Simulation summary

DFT (LDA) predicts that intermetallic U3Ru2NiAl3 in P-62m has a computed band gap of 0.00 eV. r2SCANh predicts that CdZrO3 in R-3c has a computed band gap of 3.88 eV. r2SCAN-L predicts that intermetallic CaMn2Sn2 in I4/mmm (remark: not the ground state) has a computed band gap of 0.00 eV. N12-SX predicts that intermetallic Co7In in Fm-3m has a computed band gap of 0.00 eV. HSEsol gives Ni3Pd3GeSi5 in P4mm a computed band gap of 0.00 eV. rev-vdW-DF2 gives SnSiTe3 in P-31m (-0.75% (0001) biaxial strain) a computed band gap of 0.00 eV. DFT-HSE06 gives Sn2SeO5 in P-421c (fixed Sn2SO5 cell) a computed band gap of 3.95 eV. PBE0 gives Ta2AuCuAg4Te8 in I-4m2 a computed band gap of 2.53 eV. GW (G₀W₀@r2SCAN) gives Al2ZnO4 spinel (shear strain of +4.5% between the [001] and [110] directions) a computed band gap of 6.66 eV. HSE06+D3 gives C17Fe5PtO16 in P-1 a computed band gap of 2.58 eV. DFT-HSE06 predicts that Bi2ScSeS3Cl in Cm ((001) biaxial strain, ε_∥ = +1.5%, ε_⊥ = 0) has a computed band gap of 2.52 eV. DFT-HSE06 predicts that CrB-type WB (-0.8% strain applied along the [010] axis) has a computed band gap of 0.00 eV. When unstrained WB (Cmcm) is measured, the band gap is 0 eV (a metal, no gap). DFT-PBEsol predicts that TiIrNi2Ge2 in P4mm has a computed band gap of 0.00 eV. DFT-PBEsol predicts that intermetallic Co4PdPt3 in Cm (shear strain of +2.25% between the [100] and [010] directions) has a computed band gap of 0.00 eV. PBEsol+SOC predicts that intermetallic CePd2Zn3 in P6/mmm has a computed band gap of 0.00 eV. DFT-HSE06 predicts that Ga8PAs4Sb3 in R3m has a computed band gap of 0.16 eV.